| formula | space group | case | theory | result | measured |
|---|---|---|---|---|---|
| RbBe2BO3F2 | R32, No. 155 | - | HSE06@PBE | calculated energy band gap 7.9 eV | optical gap 8.18 eV (UV absorption edge) |
| NaLi2F3 | P-3m1, No. 164 | - | PBEsol | D_calc 2.737 g cm⁻³; mean nearest-neighbour distance 2.090 Å | - |
| cubic K2SiF6 | - | -1.6% uniaxial strain along [001] | PET-OMat-S (machine-learned potential) | atomic volume 16 A^3/atom | unstrained K2SiF6 (Fm-3m): volume 14.99 Å³/atom (diffraction) |
| LiCaGa | P-6m2 | -2.4% biaxial strain in the (0001) plane, other dimensions held | PET-OMat-S (machine-learned potential) | energy difference ΔE with respect to the unstrained lattice 6.906 meV per atom; average of the two in-plane principal stresses (tension taken as positive) -2.033 GPa | - |
| layered perovskite Li2La2Ti3O10 | - | +1.5% biaxial strain in the (110) plane | PBEsol | CBM effective mass 0.59 mₑ | - |
| ordered Cd1.5Zn1.5Ga | Amm2, No. 38 | - | PBEsol | atomic volume 18 A^3/atom | - |
| Tl2CsScF6 | I4/m, No. 87 | at 4 GPa | PBEsol | CBM effective mass 0.48 mₑ | - |
| ordered Ge0.5Si0.5C | P-4m2, No. 115 | -2.25% biaxial strain in the (001) plane, other dimensions held | GW (G0W0@LDA) | calculated energy band gap 2.3 eV | - |